Simulation summary

Calculations on a sheet of HfSnSe4 with LDA yield a N(E) within ~0.2 eV of E_F of 0.195 states/eV per atom. With PBEsol, we obtain for La3InC in Pm-3m a N(E) within ~0.2 eV of E_F of 0.725 states/eV per atom, a Hill shear modulus of 39.25 GPa, a Young's modulus (Voigt–Reuss–Hill average) of 97.61 GPa, an elastic stiffness coefficient c11 of 117.1 GPa, an elastic stiffness coefficient c12 of 36.51 GPa and an elastic stiffness coefficient c44 of 38.56 GPa. With PBEsol, we obtain for Nb4AsP3 in Pmm2 (+1.5% uniaxial strain along [010], other dimensions held) (remark: doubtful) a N(E) within ~0.2 eV of E_F of 0.138 states/eV per atom. With LDA, we obtain for trigonal Ge2Ga2Te5 in P-3m1 a N(E) within ~0.2 eV of E_F of 0.366 states/eV per atom. With PBEsol, we obtain for trigonal Ti3CN2 in P-3m1 (biaxial ε_∥ = +0.8%, (0001) plane) a N(E) within ~0.2 eV of E_F of 0.393 states/eV per atom. With revPBE, we obtain for tetragonal Ni2MnFe in P4/mmm a N(E) within ~0.2 eV of E_F of 0.757 states/eV per atom, a Fermi velocity averaged over the Fermi surface of 3.460 10⁵ m/s, a spin polarization near the Fermi level of -37.54 % and a maximum spin magnetic moment on a single atom of 3.254 μB. Calculations on TiMo in Pm-3m (on the lattice of WMo) with MS2 yield a N(E) within ~0.2 eV of E_F of 1.756 states/eV per atom and a Fermi velocity averaged over the Fermi surface of 4.119 10⁵ m/s. Calculations on VPtS4 in P2/m with PBE yield a N(E) within ~0.2 eV of E_F of 0.439 states/eV per atom, a spin polarization near the Fermi level of 68.47 % and a maximum spin magnetic moment on a single atom of 1.503 μB. With PBE+D3(BJ), we obtain for hexagonal AuGaSeTe in P-6m2 a N(E) within ~0.2 eV of E_F of 0.374 states/eV per atom. With PBEsol, we obtain for CoIr3Ni2Si3 in P3m1 a N(E) within ~0.2 eV of E_F of 0.786 states/eV per atom, a spin polarization near the Fermi level of -8.29 % and a maximum spin magnetic moment on a single atom of 0.659 μB. Calculations on rhombohedral CdSiSeTe2 in R3m (biaxial ε_∥ = -2.4%, (0001) plane) with LDA (remark: doubtful: the k-mesh, or the interpolation on it, may be too coarse) yield a N(E) within ~0.2 eV of E_F of 0.368 states/eV per atom. With PBEsol, we obtain for trigonal TaSnPtS6 in P3m1 (under an applied pressure of 2 GPa) a N(E) within ~0.2 eV of E_F of 0.230 states/eV per atom. With r2SCAN, we obtain for hexagonal WReTe4 in P-6m2 a N(E) within ~0.2 eV of E_F of 0.300 states/eV per atom, a spin polarization near the Fermi level of 78.77 % and a maximum spin magnetic moment on a single atom of 0.997 μB. Calculations on a two-dimensional structure of TiMoS4 with r2SCAN yield a N(E) within ~0.2 eV of E_F of 0.486 states/eV per atom. Calculations on Zr2Ta3N5 in I4/mmm with AM05 yield a N(E) within ~0.2 eV of E_F of 0.350 states/eV per atom. In experiments on unstrained CoNi3 (Fm-3m), the ordered moment is 1.9 μB (for Co, neutron diffraction). Calculations on rhombohedral CoNi3 in R-3m (biaxial ε_∥ = -1.5%, (0001) plane) with PBEsol yield a N(E) within ~0.2 eV of E_F of 1.176 states/eV per atom, a Fermi velocity averaged over the Fermi surface of 3.054 10⁵ m/s, a spin polarization near the Fermi level of -72.61 %, a maximum spin magnetic moment on a single atom of 1.668 μB, an elastic strain energy of 7.759 meV per atom and an average in-plane stress (σ_xx + σ_yy)/2 (tensile > 0) of -8.457 GPa. Calculations on TaGeC2 in P63mc with r2SCAN yield a N(E) within ~0.2 eV of E_F of 0.285 states/eV per atom. Calculations on trigonal PdNiIn3 in P3m1 (uniaxial strain ε = +1.5% along [0001]) with PBEsol yield a N(E) within ~0.2 eV of E_F of 0.303 states/eV per atom and a longitudinal stress in uniaxial tension (+) or compression (−) of 2.536 GPa. With LDA, we obtain for trigonal SnCd2SeTe2 in P-3m1 a N(E) within ~0.2 eV of E_F of 0.176 states/eV per atom. With PBE, we obtain for trigonal Ga3NSb2 in P3m1 a N(E) within ~0.2 eV of E_F of 0.235 states/eV per atom. With r2SCAN, we obtain for NbMoN2 in P-3m1 (-1.5% uniaxial strain along [0001]) a N(E) within ~0.2 eV of E_F of 0.385 states/eV per atom, a Fermi velocity averaged over the Fermi surface of 6.161 10⁵ m/s, an elastic strain energy of 5.329 meV per atom and a longitudinal stress in uniaxial tension (+) or compression (−) of -10.62 GPa. Calculations on tetragonal YScGe in I4/mmm with r2SCAN yield a N(E) within ~0.2 eV of E_F of 1.083 states/eV per atom. Calculations on rhombohedral Nb3N2 in R-3m with PBE yield a N(E) within ~0.2 eV of E_F of 0.449 states/eV per atom. Calculations on tetragonal Mg2PdAg in P4/mmm (biaxial ε_∥ = +3.6%, (110) plane) with r2SCAN yield a N(E) within ~0.2 eV of E_F of 0.334 states/eV per atom, a Fermi velocity averaged over the Fermi surface of 9.797 10⁵ m/s, an elastic strain energy of 16.61 meV per atom and an average in-plane stress (σ_xx + σ_yy)/2 (tensile > 0) of 4.176 GPa. Calculations on VNbCB in R3m (on the lattice of VNbCN) with PBE (remark: doubtful: the average over energy may be far from the value at the Fermi level itself, and can even change the other way) yield a N(E) within ~0.2 eV of E_F of 0.454 states/eV per atom. Experiment gives RuAl (Pm-3m) a shear modulus of 106 GPa (polycrystal, experimental column of Table 8) and a Young's modulus of 267 GPa (B2). With PBE, we obtain for B2 ruthenium aluminide a N(E) within ~0.2 eV of E_F of 0.806 states/eV per atom, a Fermi velocity averaged over the Fermi surface of 5.483 10⁵ m/s, a Hill shear modulus of 107.8 GPa, a Young's modulus (Voigt–Reuss–Hill average) of 275.1 GPa, an elastic stiffness coefficient c11 of 318.9 GPa and an elastic stiffness coefficient c12 of 146.7 GPa. Calculations on trigonal Sn2CGe in P3m1 with rev-vdW-DF2 yield a N(E) within ~0.2 eV of E_F of 0.125 states/eV per atom. With r2SCAN, we obtain for trigonal Mn6O in P-31m (uniaxial strain ε = +1% along [0001]) a N(E) within ~0.2 eV of E_F of 1.048 states/eV per atom, an elastic strain energy of 0.990 meV per atom and a longitudinal stress in uniaxial tension (+) or compression (−) of 3.115 GPa. Calculations on rhombohedral AlCu in R-3m (-3% (0001) biaxial strain, out-of-plane dimension fixed) with r2SCAN yield a N(E) within ~0.2 eV of E_F of 0.300 states/eV per atom and a Fermi velocity averaged over the Fermi surface of 8.806 10⁵ m/s. Calculations on monoclinic PtPd3SiGe3 in Pm (biaxial ε_∥ = -2%, (001) plane) with PBE yield a N(E) within ~0.2 eV of E_F of 0.280 states/eV per atom, an elastic strain energy of 7.871 meV per atom and an average in-plane stress (σ_xx + σ_yy)/2 (tensile > 0) of -3.932 GPa. With r2SCAN, we obtain for trigonal CdCu3O4 in P3m1 a N(E) within ~0.2 eV of E_F of 0.665 states/eV per atom, a spin polarization near the Fermi level of -86.29 % and a maximum spin magnetic moment on a single atom of 0.647 μB. With WC, we obtain for monoclinic HfTiSi2 in P21/m (uniaxial strain ε = -2.4% along [100]) a N(E) within ~0.2 eV of E_F of 0.271 states/eV per atom.